LiNbO3-type lithium metatantalate; optB86b-vdW; lattice constant a: 5.151 Å; lattice constant c: 13.837 Å [measured: a = 5.154, c = 13.783 Å (single crystal)]
TbIG (TbIG); PBE+U; lattice constant a: 12.526 Å [measured: a = 12.45 Å (garnet)]
AlI3 (P21/c); DFT-PBEsol; lattice constant a: 9.634 Å; lattice constant b: 6.141 Å; lattice constant c: 11.895 Å; cell angle β: 107.84 degrees
MgCu2-type CaAl2; r²SCAN+D4; lattice constant a: 7.958 Å [measured: a = 8.04 Å (C15 (Cu2Mg type), diffraction)]
B2 YRh (Pm-3m); revPBE; lattice constant a: 3.455 Å [measured: a = 3.41 Å (CsCl type, 298 K)]
tetragonal zirconium(IV) oxide; hybrid DFT (HSE06); lattice constant a: 3.589 Å; lattice constant c: 5.203 Å [measured: a = 3.599, c = 5.159 Å (powder X-ray diffraction)]
ZnBr2 (I41/acd); vdW-DF-cx; lattice constant a: 11.296 Å; lattice constant c: 21.791 Å [measured: a = 11.434, c = 21.8 Å]
FeB-type lanthanum monosilicide; HSE06+D3; lattice constant a: 8.323 Å; lattice constant b: 3.925 Å; lattice constant c: 5.947 Å [measured: a = 8.392, b = 3.999, c = 6.062 Å (X-ray diffraction, on the paper's own axes)]
Pd2ZrSn (Fm-3m, cubic); PBE0; lattice constant a: 6.581 Å [measured: a = 6.561 Å (cubic MnCu2Al-type full Heusler, 300 K, powder XRD)]
C15 ZrMo2; revTPSS; lattice constant a: 7.554 Å [measured: a = 7.59 Å (C15 Laves, polycrystal)]
RuGa2 (Fddd, orthorhombic); optB86b-vdW; lattice constant a: 4.753 Å; lattice constant b: 8.218 Å; lattice constant c: 8.717 Å [measured: a = 8.19, c = 8.712 Å (orthorhombic TiSi2 type, ceramic, powder XRD, on the paper's own axes)]
CuAu-type NbIr; r²SCANh; lattice constant a: 2.852 Å; lattice constant c: 3.865 Å [measured: a = 2.848, c = 3.863 Å (diffraction)]